Simulation summary

Within DFT-PBEsol, RbAgF$_{3}$ in #221 (-0.5% uniaxial strain along [111]) is found to have a volume of 16.2 Å³ per atom. Experiment gives unstrained RbAgF3 (I4/mcm) a volume of 16.94 Å³/atom (diffraction).
Cu3In2AlO6 in P-3m1 (-0.5% biaxial strain in the (10-10) plane) was studied in SevenNet-l3i5 (machine-learned potential), where its volume equals 12.8 Å³ per atom.
Within PET-MAD-S 1.6 (machine-learned potential), WO$_{3}$ in #129 is found to have a volume of 13.9 Å³ per atom. Measurements on it find a volume of 13.83 Å³/atom (diffraction).
W$_{2}$Se$_{3}$Te in #156 was studied in PET-OMat-S+D3(BJ) (machine-learned potential), where its volume equals 21.0 Å³ per atom.